DFT results

crystal, space group, system, functional, remark, result, measured
trigonal Mn2NiO3, P-3m1, -, HSE06, -, maximum local spin moment 4.552 Bohr magnetons, -
orthorhombic Pt5Co3Al8, Pmmm, -, PBEsol, -, D_calc 10.72 g/cc; mean nearest-neighbour (NN) spacing 2.544 Å; lattice parameter a 3.051 Å; b lattice parameter 5.992 Å; lattice parameter c 11.59 Å; d_avg (Pt site to first-shell neighbours) 2.708 Å, -
rhombohedral Li2Cl3, R-3c, -, PBEsol, -, "near-Fermi-level density of states (DOS, window half-width ≈ 0.2 eV) 1.115 states/eV per atom", -
RuCoNiAl, F-43m, -, PW91, doubtful: it includes the strain energy of another functional's geometry, formation energy from the elements -0.17 eV per atom, -
Mg3HgSeSTe2, P3m1, -, WC, -, theoretical smallest direct gap 0.415 eV, -
orthorhombic Na2GeO3, Cmc2_1, biaxially strained by +3% in the (001) plane, PET-OMat-S (machine-learned potential), -, strain-induced change in total energy 8.357 meV/atom; mean biaxial stress (tension positive) 2.917 GPa, -
rhombohedral ordered In0.4Ga0.6Sb, R3m, -, SevenNet-l3i5 (machine-learned potential), -, lowest zone-centre optic mode frequency (negative when imaginary) 23.49 cm⁻¹, -
orthorhombic Ru2AsS, Pmm2, under 5 GPa, LDA, -, theoretical VBM–CBM gap 0.00 eV, -
tetragonal Ba2NbSnO6, P4/mmm, under 15 GPa, SevenNet-l3i5 (machine-learned potential), -, mean atomic volume 13.4 A^3/atom, -
bcc Mo, -, -, revTPSS, -, bulk modulus K 279 GPa, bulk modulus 261.2 GPa
orthorhombic BaSiN2, Cmce, +2% axial strain in the [010] direction, PBE, -, strain-induced change in total energy 1.621 meV/atom; uniaxial tensile stress (negative in compression) 1.693 GPa, -
tetragonal KRbSeBr6, P4_2/mmc, -, PBE, doubtful, reciprocal of the direction-averaged inverse hole effective mass 1.210 m0, -
rocksalt HfN, -, under 8 GPa, PBEsol, -, lattice parameter a 4.458 Å; D_calc 14.43 g/cc; mean nearest-neighbour (NN) spacing 2.229 Å; shortest bond length from Hf to its first coordination sphere 2.229 Å; maximum first-shell Hf–neighbour separation r_max 2.229 Å; ΔV/V_0 -2.572 %, "HfN (Fm-3m) at ambient pressure: a = 4.52 Å (experimental value quoted from Structure Reports), density 13840 kg/m³"
tetragonal Pb4SnS5, I4/mmm, under 8 GPa, r²SCAN+rVV10, -, mean atomic volume 23.2 A^3/atom, -
tetragonal CrMoS6, P4/mmm, under 4 GPa, vdW-DF-C09, -, DOS spin polarization near E_F 21.48 %; maximum local spin moment 0.683 Bohr magnetons, -
Co6MnO8, R-3m, -, PBE+U, -, lattice parameter a 6.033 Å; lattice parameter c 14.73 Å, -
MnCoS, F-43m, -, LDA, -, magnetization M 1.33 μB/atom, -
rhombohedral Hg2PBr, R3m, -, TPSS, -, "near-Fermi-level density of states (DOS, window half-width ≈ 0.2 eV) 0.117 states/eV per atom", -
tetragonal CoNiSi4, P4/mmm, biaxially strained by +0.5% in the (001) plane, SevenNet-0 (machine-learned potential), -, strain-induced change in total energy 0.133 meV/atom; mean biaxial stress (tension positive) 0.343 GPa, -
trigonal ZrWMo2N4, P-3m1, -, revTPSS, doubtful: it includes the strain energy of another functional's geometry, formation energy from the elements -0.62 eV per atom, -
cubic W3Pt, Pm-3m, -, vdW-DF-cx, -, "near-Fermi-level density of states (DOS, window half-width ≈ 0.2 eV) 0.739 states/eV per atom; avg. Fermi velocity v_F 6.372 10⁵ m/s", -
tetragonal Sr2HfPbO6, P4/mmm, -, r2SCAN, -, theoretical smallest direct gap 1.737 eV, -
BiSb3S6, -, sheet, LDA, -, ionization potential (IP) 5.89 eV, -
cubic perovskite PbHfO3, -, -, PBE, doubtful, reciprocal of the direction-averaged inverse hole effective mass 1.680 m0, -